First-principles data

GW (G₀W₀@PBE) run on InAlPSb (Pmm2), uniaxial strain ∥ [001]: +2.4% finished: computed energy gap = 0.58 eV
HSE06@PBE run on Ga₂AlN₃ (Immm), uniaxial strain ∥ [001]: +1% finished: computed energy gap = 2.47 eV [expt.: Ga2AlN3 (alloy, P63mc): band gap 4.09 eV (film, photoluminescence peak)]
HSE06+D3(BJ)-ATM run on MgCd2Zn2S5 (R3m), at 6 GPa finished: computed energy gap = 2.84 eV
vdW-DF-cx run on Al₈As₅Sb₃ (Cm) finished: computed energy gap = 0.82 eV
HSE06@PBE run on Ga₂Al₃Sb₅ (Cm), -1.5% equibiaxial strain in (001) finished: computed energy gap = 1.23 eV
PBE0+D3(BJ)-ATM run on YSc₂In₂N₅ (P1) finished: computed energy gap = 3.29 eV
GW (G₀W₀@PBE) run on WMoSeTe₃ (P3m1), at a pressure of 1 GPa (remark: doubtful) finished: computed energy gap = 0.91 eV
HSE06@PBE run on Li2NbTaO6 (R3) finished: computed energy gap = 5.99 eV
HSE06 run on Al₃As₂Sb (P3m1) finished: computed energy gap = 1.34 eV
r²SCAN+rVV10 run on AuGaF₄ (Cmmm) finished: computed energy gap = 0.55 eV
HSE06@PBE run on zirconium silicate (ZrSiO₄) (P2) finished: computed energy gap = 6.67 eV [expt.: ZrSiO4 (phase not stated): band gap 6.5 eV (approximate)]
PBEsol run on SrPd₂Ge₂ (I4/mmm) finished: computed energy gap = 0.00 eV [expt.: band gap 0 eV (ThCr2Si2 type, a metal, no gap)]
LDA run on selenium (Se) (P3₁21), uniaxial strain ∥ [112̄0]: -2% (remark: doubtful: the gap is so narrow that the bands may be crossed or inverted) finished: computed energy gap = 0.14 eV [expt.: unstrained Se (hexagonal, P3121): band gap 1.74 eV (300 K, direct)]
HSE06@PBE run on PbB₂GeO₆ (R3̄), -0.5% equibiaxial strain in (0001) finished: computed energy gap = 5.09 eV
GW (G₀W₀@PBE) run on PZT 50/50 (Pb₂ZrTiO₆) (P4mm) finished: computed energy gap = 3.56 eV
HSE03 run on Ta2Se5 (Cmmm) finished: computed energy gap = 0.00 eV
PBE0 run on hexagonal yttrium orthoaluminate finished: computed energy gap = 6.10 eV
LDA run on MgPbO₂ (P4mm) finished: computed energy gap = 1.79 eV
WC run on cubic SrNbO₃, uniaxial strain ∥ [110]: -0.5% finished: computed energy gap = 0.00 eV
r2SCAN run on Zn₃InGaO₆ (R3m), uniaxial strain ∥ [11̄00]: +3.6% finished: computed energy gap = 1.46 eV [expt.: Zn3InGaO6 (amorphous): optical gap 2.95 eV (298 K, nominal target composition, film Zn content differs, Tauc plot)]
PBE run on Sn₂HfGeSb₄ (Cm) finished: computed energy gap = 0.00 eV
LDA run on spinel AlV₂O₄ (Fd3̄m) finished: computed energy gap = 0.00 eV
PBE run on Sc₂Ru₃Cu₃C₂ (P4mm) finished: computed energy gap = 0.00 eV
r²SCAN+rVV10 run on Rb₂BrCl (P4/mmm), cell parameters taken from Cs₂BrCl finished: computed energy gap = 4.72 eV